{"compound": "rock-salt ZnO", "space_group": "Fm-3m", "measured": "ZnO (P63mc): band gap = 3.2 eV (300 K)", "method": "AM05", "calculated direct band gap [eV]": 1.979}
{"compound": "monoclinic In4SeS3", "space_group": "Pm", "method": "PET-MAD-S 1.6+D3(BJ) (machine-learned potential)", "mean atomic volume [Å^3/atom]": 24.5}
{"compound": "tetragonal Li4NF", "space_group": "I41/a", "system": "V_N^0 defect, 24-atom cell", "method": "PBE+D3(BJ)", "total spin magnetic moment of the cell [μ_B]": 0.958, "maximum spin magnetic moment on a single atom [μ_B]": 0.021}
{"compound": "orthorhombic niobium titanium silicide NbTi3Si4", "space_group": "Pmmm", "system": "V_Nb^0 defect, 32-atom cell, from the pure elements", "method": "PET-MAD-S 1.6 (machine-learned potential)", "defect formation energy [eV]": 1.45}
{"compound": "tetragonal rutile tin dioxide", "system": "(001) surface, 8.0 Å film", "measured": "SnO2 (P42/mnm): ionisation energy = 8.6 eV", "method": "PBEsol", "ionisation energy [eV]": 6.46}
{"compound": "hexagonal WS2 (tungsten disulfide)", "space_group": "P63/mmc", "system": "nanosheet, 2 layers", "measured": "WS2 (R3m): electron affinity = 3.62 eV (film, 1 layer, inverse photoemission with UPS)", "method": "HSE06", "E_vac − E_CBM [eV]": 3.73}
{"compound": "tetragonal indium gallium aluminum phosphide In2GaAl2P5", "space_group": "I-4m2", "system": "P_i^0 defect, 30-atom cell, from the pure elements", "method": "PET-OMat-S+D3(BJ) (machine-learned potential)", "defect formation energy [eV]": 2.76}
{"compound": "monoclinic Co2GeSi", "space_group": "P21", "system": "(100) surface, 9.1 Å film", "method": "rev-vdW-DF2", "WF [eV]": 4.74}
{"compound": "monoclinic AgCu2Al3 intermetallic", "space_group": "C2", "method": "EAM (force field)", "lowest ω_opt(Γ) (< 0 if imaginary) [cm-1]": 94.86}
{"compound": "gallium aluminum antimonide GaAl2Sb3", "system": "(11-20)-oriented slab, about 9 Å thick ({110} on the underlying cubic axes), with Bi for the outermost Sb", "method": "PBEsol", "E_vac − E_CBM [eV]": 3.88}
{"compound": "Na2TeO3", "space_group": "Pma2", "measured": "Na2TeO3 (P21/c): volume = 14.67 Å³/atom (diffraction)", "method": "PET-OMAD-S (machine-learned potential)", "mean atomic volume [Å^3/atom]": 15.6}
{"compound": "hexagonal Ti2Sn intermetallic", "space_group": "P63/mmc", "system": "In_Sn defect, 8.33% In", "method": "r2SCAN", "remark": "doubtful: the average over energy may be far from the value at the Fermi level itself, and can even change the other way", "DOS within ~0.4 eV of E_F [states/eV per atom]": 0.740}
{"compound": "tetragonal germania", "system": "V_O^0 defect, 24-atom cell, Ge-rich", "method": "WC", "remark": "doubtful: it includes the strain energy of another functional's geometry", "defect formation energy [eV]": 1.97}
{"compound": "zinc-blende aluminum nitride", "system": "(110) surface, 10.8 Å film", "measured": "AlN (P63mc): ionisation energy = 9.5 eV (air-exposed epitaxial film, unchanged after sputter and anneal, synchrotron ARUPS)", "method": "PBEsol", "ionisation energy [eV]": 5.64}
{"compound": "monoclinic PdPt3Ge2Si2", "space_group": "Pm", "method": "PET-MAD-S 1.6 (machine-learned potential)", "mean atomic volume [Å^3/atom]": 15.7}
{"compound": "trigonal niobium vanadium carbide NbVC", "space_group": "P3m1", "system": "(11-20) surface, 6.0 Å film", "method": "PBEsol", "DOS within ~0.2 eV of E_F [states/eV per atom]": 0.979}
{"compound": "hexagonal lanthanum chloride", "space_group": "P63/m", "system": "(0001) surface, 6.6 Å film", "method": "r2SCAN+D3(BJ)", "ionisation energy [eV]": 7.26}
{"compound": "trigonal Sn2SSe3", "space_group": "P3m1", "method": "PBE+D3(BJ)", "unit cell dimension a [angstrom]": 3.797, "c-axis lattice parameter [angstrom]": 11.91}
{"compound": "triclinic Mo2S3Se", "space_group": "P-1", "system": "In_Mo defect (next to 4 S and 2 Se), 1 in 8", "method": "PBEsol", "remark": "doubtful: the moment doesn't fit the electron count, so bands are partly filled on this k-mesh", "total spin magnetic moment of the cell [μ_B]": 0.559, "maximum spin magnetic moment on a single atom [μ_B]": 0.152}
{"compound": "orthorhombic AuCuSn8 intermetallic", "space_group": "C222", "method": "PBEsol", "DOS within ~0.2 eV of E_F [states/eV per atom]": 0.439}
{"compound": "cubic Au (gold)", "space_group": "Fm-3m", "system": "Pt_Au defect, 1 in 27", "method": "PBEsol", "unit cell dimension a [angstrom]": 4.073, "average distance from the dopant site to its 12 nearest neighbors [angstrom]": 2.868, "ΔV_atom/V_atom [%]": -0.493}
{"compound": "triclinic SiGe", "space_group": "P1", "system": "Ge_Si^0 defect (site 1 of 5), 30-atom cell, Si-rich", "method": "r2SCAN", "remark": "doubtful: it includes the strain energy of another functional's geometry", "defect formation energy [eV]": -0.02}
{"compound": "hexagonal InS (indium monosulfide)", "space_group": "P63/mmc", "system": "nanosheet, 1 layer", "method": "PBE+D3(BJ)", "E_vac − E_CBM [eV]": 4.55}
{"compound": "Pb4SO3", "system": "nanosheet", "method": "SCAN", "remark": "doubtful: it includes the strain energy of another functional's geometry", "ΔE_f [eV atom⁻¹]": -0.86}
{"compound": "tetragonal strontium titanium ruthenium oxide Sr2TiRuO6", "space_group": "I4/m", "method": "PBEsol", "net spin moment [μB per atom]": 0.20}
{"compound": "Hf2Zr2Se3S5", "system": "nanosheet", "method": "PET-OMAD-S (machine-learned potential)", "mixing energy relative to isostructural HfZrSe4 and HfZrS4 sheets [meV per atom]": -0.222}
{"compound": "monoclinic WMoS2Se2", "space_group": "Cm", "system": "nanosheet, 2 layers", "method": "PBE+D3(BJ)", "energy of cleavage [J m-2]": 0.57}
{"compound": "MnCoF4", "space_group": "Cmm2", "system": "neutral Mn-on-Co antisite, 24-atom cell", "method": "PBE", "mean outward NN displacement Δr around the defect [angstrom]": 0.048, "largest displacement of a host atom [angstrom]": 0.051}
{"compound": "trigonal titanium niobium aluminum carbide Ti3NbAl2C2", "space_group": "P3m1", "system": "(11-20) surface, 4.6 Å film", "method": "PBE", "γ_surf [J m-2]": 2.46}
{"compound": "bismuth gallium sulfide BiGaS3", "system": "nanosheet", "method": "r2SCAN", "ionisation energy [eV]": 6.29}
{"compound": "As2Se3", "space_group": "P21/c", "system": "sheet, 1 layer", "method": "HSE06", "ionisation energy [eV]": 5.77}
{"compound": "La2AlGaO6", "space_group": "R-3", "method": "PBE", "crystal density [g/cm3]": 6.700, "mean distance to the closest neighbouring atom [angstrom]": 2.035, "unit cell dimension a [angstrom]": 5.505, "c-axis lattice parameter [angstrom]": 13.33, "average nearest-neighbor distance around Ga (CN = 6) [angstrom]": 2.004, "average nearest-neighbor distance around Al (CN = 6) [angstrom]": 1.924}